{"compound": "Ce2NAs", "system": "(11-20) film, about 8 Å thick (on the ordered crystal's own axes)", "method": "DFT-PBEsol", "calculated energy band gap [eV]": 0.0}
{"compound": "rhombohedral Sb2SeTe2", "space_group": "R3m, no. 160", "method": "PBEsol+D3(BJ)", "calculated energy band gap [eV]": 0.4, "experiment": "Sb2SeTe2 (alloy, R-3m): band gap 0.42 eV (98 K, FTIR)"}
{"compound": "orthorhombic ordered GaP0.8As0.2(100) slab", "space_group": "Imm2, no. 44", "system": "7.9 Å film", "method": "DFT-PBE", "calculated energy band gap [eV]": 1.3, "experiment": "bulk GaP0.8As0.2 (alloy, F-43m): band gap 2.2 eV (300 K)"}
{"compound": "monoclinic ordered WS1.5Se0.5", "space_group": "P2_1/m, no. 11", "system": "two-dimensional (2D) nanosheet, 1 layer", "method": "PBE+D3(BJ)", "calculated energy band gap [eV]": 1.8}
{"compound": "hexagonal Cd2Th", "space_group": "P6/mmm, no. 191", "method": "DFT-r2SCAN", "calculated energy band gap [eV]": 0.0}
{"compound": "AlBN2", "system": "(11-20) film, about 9 Å thick ({110} on the underlying cubic axes), with Sb for the outermost N", "method": "HSE06@PBE", "calculated energy band gap [eV]": 1.9}
{"compound": "monoclinic Al5AsIn2P5Sb", "space_group": "Cm, no. 8", "method": "HSE06@PBE", "calculated energy band gap [eV]": 1.6}
{"compound": "rhombohedral ClLuPSc", "space_group": "R3m, no. 160", "method": "DFT-PBEsol", "calculated energy band gap [eV]": 0.0}
{"compound": "Janus SSeSn", "space_group": "P3m1, no. 156", "system": "two-dimensional (2D) nanosheet, 3 layers", "method": "r²SCAN+rVV10", "calculated energy band gap [eV]": 0.9, "experiment": "SSeSn (alloy, P-3m1): band gap 1.59 eV (nanostructure, diffuse reflectance)"}
{"compound": "orthorhombic Co2Pd(100) slab", "space_group": "Immm, no. 71", "system": "6.5 Å film", "method": "PW91", "calculated energy band gap [eV]": 0.0}
{"compound": "rutile stannic oxide(100) slab", "system": "4.8 Å film", "method": "HSE06@PBE", "calculated energy band gap [eV]": 3.2, "experiment": "bulk SnO2 (tetragonal, P42/mnm): band gap 3.6 eV"}
{"compound": "B1 cadmium(II) oxide(110) slab", "system": "10.0 Å film", "method": "PBE+D3", "calculated energy band gap [eV]": 0.0, "experiment": "bulk CdO (Fm-3m): optical gap 2.5 eV (direct)"}
{"compound": "KRb2Au3Sb2", "space_group": "R-3m", "method": "HSE06@PBE", "calculated energy band gap [eV]": 1.5}
{"compound": "trigonal ordered In0.75Al0.25P", "space_group": "P3m1, no. 156", "method": "PBEsol+D3", "calculated energy band gap [eV]": 1.2, "experiment": "In0.75Al0.25P (alloy, P63mc): band gap 2.05 eV (nanostructure, 300 K, cathodoluminescence)"}
{"compound": "orthorhombic GeS", "space_group": "Pnma", "system": "sheet, 1 layer", "method": "DFT-PBE", "calculated energy band gap [eV]": 1.6, "experiment": "GeS (Pnma): band gap 1.6 eV (nanostructure, 60 layers, absorption edge)"}
{"compound": "cubic GaLi2Pt(110) slab", "space_group": "F-43m, no. 216", "system": "8.5 Å film", "method": "DFT-PBEsol", "calculated energy band gap [eV]": 0.0}
{"compound": "wurtzite ZnO", "space_group": "P63mc", "method": "DFT-HSE06", "calculated energy band gap [eV]": 2.4, "experiment": "band gap 3.2 eV (300 K)"}
{"compound": "rhombohedral Bi2GeS8Sb2Sn", "space_group": "R3m, no. 160", "method": "DFT-PBE", "calculated energy band gap [eV]": 0.6}
{"compound": "cuprite copper(I) oxide(111) slab", "system": "4.9 Å film", "method": "DFT (LDA)", "calculated energy band gap [eV]": 0.8, "experiment": "bulk Cu2O (Pn-3m): band gap 2.0 eV (bulk)"}
{"compound": "orthorhombic PdSSe(010) slab", "space_group": "Pca2_1, no. 29", "system": "17.1 Å film", "method": "HSE06+D3(BJ)-ATM", "calculated energy band gap [eV]": 0.5, "experiment": "bulk PdSSe (alloy, Pbca): band gap 0.65 eV"}
{"compound": "rhombohedral bismuth(III) sulfide", "space_group": "R-3m, no. 166", "method": "HSE06@PBE", "calculated energy band gap [eV]": 1.3, "experiment": "Bi2S3 (Pnma): band gap 1.3 eV (298 K)"}
{"compound": "cubic CoSiV(110) slab", "space_group": "F-43m, no. 216", "system": "15.3 Å film", "method": "DFT (LDA)", "calculated energy band gap [eV]": 0.0}
{"compound": "cubic ordered GaAs0.75P0.25", "space_group": "P-43m, no. 215", "method": "HSE06@PBE", "calculated energy band gap [eV]": 1.2, "experiment": "GaAs0.75P0.25 (alloy, F-43m): band gap 1.72 eV (film, photoluminescence)"}
{"compound": "orthorhombic ordered Sn0.5Ge0.5N(010) slab", "space_group": "Ima2, no. 46", "system": "3.8 Å film", "method": "HSE06+D3(BJ)", "calculated energy band gap [eV]": 1.8}